We ran evGW0@r2SCAN on trigonal thallium silver rhodium hydride Tl2AgRhH6 (#164) and found that its theoretical Eg (direct) is 2.889 eV.

We ran TASK on monoclinic Zr3S4Se2 (#8) and found that its theoretical Eg (direct) is 1.586 eV.

When monoclinic Y2Se3 (yttrium sesquiselenide) (#12) is calculated with SCAN0, the theoretical Eg (direct) is 3.515 eV.

When tetragonal barium gallium indium sulfide BaGaInS4 (#125) (using the SrGaInS4 cell parameters) is calculated with M06-2X, the theoretical Eg (direct) is 6.382 eV.

When cassiterite (stannic oxide) (+3.6% uniaxial strain parallel to [001]) is calculated with GW (G₀W₀@r2SCAN), the theoretical Eg (direct) is 2.614 eV. As measured, unstrained SnO2 (tetragonal, P42/mnm) has a band gap of 3.6 eV.

When TlBiS2 (R3m) is calculated with HSE06, the theoretical Eg (direct) is 1.223 eV. Measurements on TlBiS2 (R-3m) find a band gap of 0.4 eV.

When monoclinic Ba4Zn2BiAsSb2 (#6) is calculated with HSE06, the theoretical Eg (direct) is 0.806 eV.

When hexagonal W2MoS4Se2 (#187) is calculated with HSE06+D3(BJ), the theoretical Eg (direct) is 1.857 eV.

We ran PBEsol on Cs2Hg3Sn2S8 (P-1) and found that its theoretical Eg (direct) is 1.612 eV.

When trigonal scandium gallium aluminum nitride ScGaAlN3 (#156) (-0.75% biaxial strain parallel to (0001)) is calculated with HSE06, the theoretical Eg (direct) is 3.187 eV.

When trigonal Mg2ZnSSe2 (#156) (using the Cd2ZnSSe2 cell parameters) is calculated with HSE06, the theoretical Eg (direct) is 2.732 eV.

When rhombohedral Cd2Zn3SSe4 (#160) (-3% biaxial strain parallel to (11-20)) is calculated with LDA, the theoretical Eg (direct) is 0.559 eV.

We ran B3LYP on B4PAsSb2 (Amm2) (+1.5% biaxial strain in the (010) plane) and found that its theoretical Eg (direct) is 1.952 eV.

We ran HISS on tetragonal ordered Sn0.25Ge0.125Si0.625 (#111) and found that its theoretical Eg (direct) is 1.109 eV, its hole conductivity effective mass (directional harmonic mean) is 0.175 m_e, its Voigt–Reuss–Hill shear modulus is 57.60 GPa, its Young's modulus (Voigt–Reuss–Hill average) is 140.3 GPa, its elastic tensor component C11 is 139.8 GPa and its elastic tensor component C12 is 53.53 GPa.

When CaCdZn2Te4 (R3m) is calculated with DSH, the theoretical Eg (direct) is 2.128 eV.

When trigonal cadmium aluminum selenide Cd2Al2Se5 (#164) is calculated with HSE06+D3, the theoretical Eg (direct) is 1.341 eV.

When tetragonal sodium magnesium phosphide NaMgP (#129) is calculated with r2SCANh, the theoretical Eg (direct) is 2.804 eV.

We ran EV93 on tetragonal Mg4SSe2Te (#115) (-0.8% uniaxial strain parallel to [110]) and found that its theoretical Eg (direct) is 2.871 eV.

We ran HSE06 on tetragonal Sr2SH2 (#139) (using the Ba2SH2 cell parameters) and found that its theoretical Eg (direct) is 3.212 eV.

We ran CAM-B3LYP on Ga4BP5 (I-4m2) and found that its theoretical Eg (direct) is 4.164 eV.

We ran GW (G₀W₀@r2SCAN) on tetragonal cesium silver chloride Cs5AgCl4 (#139) (using the Cs5AgBr4 cell parameters) and found that its theoretical Eg (direct) is 3.772 eV.

We ran SG4 on AgCd2GaSe4 (Pmn21) (on the lattice of AgCd2GaS4) and found that its theoretical Eg (direct) is 0.881 eV. Experiment gives unstrained AgCd2GaSe4 (Pmn21) a band gap of 1.7 eV (293 K, optical absorption edge).

When tetragonal InAl2P2As (#119) is calculated with HSE03, the theoretical Eg (direct) is 2.316 eV and the hole conductivity effective mass (directional harmonic mean) is 0.273 m_e.

We ran r2SCANh+SOC on trigonal magnesium lanthanum copper phosphide MgLaCuP2 (#156) (-0.8% biaxial strain parallel to (11-20)) and found that its theoretical Eg (direct) is 1.918 eV, its strain energy is 1.376 meV per atom and its average in-plane stress (tensile positive) is -1.359 GPa.